Simulation summary

tetragonal YAlO2S in P4mm
functional: HSE06
lattice constant a: 3.643 Å
lattice constant c: 5.467 Å
density: 4.117 g/cm³
mean distance to the nearest neighbour: 2.047 Å
mean distance from Al to its 4 nearest neighbours: 1.895 Å

rhombohedral LiFeHf2O6 in R3
functional: r2SCAN+rVV10
hole mass (harmonic mean over directions): 3.038 m_e
largest spin moment on one atom: 4.064 μB

Ga2AlAsSe2S in Cm
functional: r²SCAN
volume: 24.1 Å³ per atom

tetragonal BaMgSF2 in P4mm
functional: PET-MAD-S 1.6 (machine-learned potential)
lowest optical phonon at the zone centre (negative if imaginary): 113.3 cm⁻¹
mean lattice thermal conductivity at 300 K: 2.713 W/(m K)
lattice thermal conductivity across the c axis at 300 K: 2.982 W/(m K)
lattice thermal conductivity along the c axis at 300 K: 2.175 W/(m K)
mean lattice thermal conductivity at 300 K with a single isotope of each element: 2.720 W/(m K)

rhombohedral InAl4P2N3 in R3m
functional: PET-OMat-S (machine-learned potential)
remark: without LO-TO splitting
top optical phonon: 726 cm⁻¹

tetragonal KRb3Pt2H4 in P-4m2, -2.4% uniaxial strain along [100]
functional: PBEsol
lowest optical phonon at the zone centre (negative if imaginary): 30.26 cm⁻¹
mean electronic relative permittivity: 3.494
long-wavelength refractive index (mean over directions): 1.869

SrAg2SiSe4 in I-42m
functional: r²SCAN
density: 5.350 g/cm³
mean distance to the nearest neighbour: 2.507 Å
lattice constant a: 7.120 Å
lattice constant c: 7.926 Å
mean distance from the Sr site to its 8 nearest neighbours: 3.340 Å

ZrP2 in P6/mmm
functional: PBEsol
density of states within about 0.2 eV of the Fermi level: 0.584 states/eV per atom
mean Fermi velocity: 7.120 10⁵ m/s

monoclinic Rb4AuHCl2 in P2/m
functional: r²SCAN
calculated band gap: 2.86 eV

orthorhombic HfZrCo2Zn in Imm2, +1.5% uniaxial strain along [010]
functional: HSE06
calculated band gap: 0.00 eV

MoPd2 in I4/mmm, on the lattice of TaPd2
functional: optB88-vdW
calculated band gap: 0.00 eV

triclinic Li2Ca2Br5Cl in P1
functional: HSE06
volume: 27.6 Å³ per atom

orthorhombic Cs3RbBr3I in Amm2
functional: r2SCAN+D3(BJ)-ATM
mean electronic relative permittivity: 2.495
long-wavelength refractive index (mean over directions): 1.579

trigonal InAl5AsSb5 in P3m1, +1.5% biaxial strain in the (11-20) plane
functional: HSE06
calculated band gap: 1.01 eV

monoclinic Li2Ga2Se3S in C2
functional: HSE06
highest zone-centre vibration of the computed cell: 359.6 cm⁻¹
energy of mixing from LiGaS2 and LiGaSe2 in the I-42d structure: 3.224 meV/atom

chalcopyrite ZnGeAs2 in I-42d, +3.6% biaxial strain in the (001) plane
functional: Hartree-Fock
calculated smallest direct gap: 6.014 eV
expt.: unstrained ZnGeAs2 (I-42d): band gap 1.15 eV

PdCu4In in F-43m
functional: BEEF-vdW
energy of formation: -0.09 eV per atom

Y2Ni4Si2AsP in Amm2
functional: r2SCAN+rVV10
remark: doubtful: it includes the strain energy of another functional's geometry
energy of mixing from YNi2SiP and YNi2SiAs in the I4mm structure: 0.181 meV/atom

monoclinic SrLaPd2As2 in C2/m
functional: r2SCAN+SOC
density of states within about 0.4 eV of the Fermi level: 0.303 states/eV per atom

tetragonal Sr2Zn3Al5 in P-4m2
functional: r²SCAN
energy of formation: -0.29 eV per atom

MoIn2SbO8 in Cmmm
functional: HSE06
remark: not the ground state
volume: 12.1 Å³ per atom

rhombohedral LuTaC2 in R-3m
functional: HSE12
volume: 12.5 Å³ per atom

monoclinic PbCdSn2Se4 in P2/m, +1.6% biaxial strain in the (001) plane, other dimensions held
functional: PET-OMAD-S (machine-learned potential)
energy relative to the unstrained cell: 4.647 meV/atom
mean in-plane stress, positive in tension: 1.737 GPa

rhombohedral BAl6P6As in R3m
functional: PET-MAD-S 1.6 (machine-learned potential)
volume: 19.6 Å³ per atom

orthorhombic IrRh in Pmmn
functional: BEEF-vdW
calculated band gap: 0.00 eV

tetragonal TaTi2InB in P4/mmm
functional: AM05
density of states within about 0.2 eV of the Fermi level: 0.688 states/eV per atom

tetragonal Ti3Ni2Ga in P4/mmm, on the lattice of Sc3Ni2Ga
functional: HSE06
density of states within about 0.2 eV of the Fermi level: 0.446 states/eV per atom
spin polarisation near the Fermi level: 19.22 %
largest spin moment on one atom: 0.935 μB

Y2Ir2In in Immm, +3% biaxial strain in the (100) plane
functional: HSE06
density of states within about 0.2 eV of the Fermi level: 0.456 states/eV per atom
energy relative to the unstrained cell: 17.79 meV/atom
mean in-plane stress, positive in tension: 4.216 GPa

rhombohedral Li2Hg2PSb in R3m, -1% uniaxial strain along [1-100]
functional: PBEsol
remark: without LO-TO splitting
top optical phonon: 302 cm⁻¹

monoclinic Mo3W5 in C2, on the lattice of Nb3W5
functional: r²SCAN
resistivity at 300 K: 6.9 μΩ cm

tetragonal ZrAuIn2 in P4/mmm
functional: HSE06
remark: without LO-TO splitting
top optical phonon: 200 cm⁻¹

monoclinic Mg2Cd2HgSeTe4 in Cm
functional: optPBE-vdW
volume: 34.5 Å³ per atom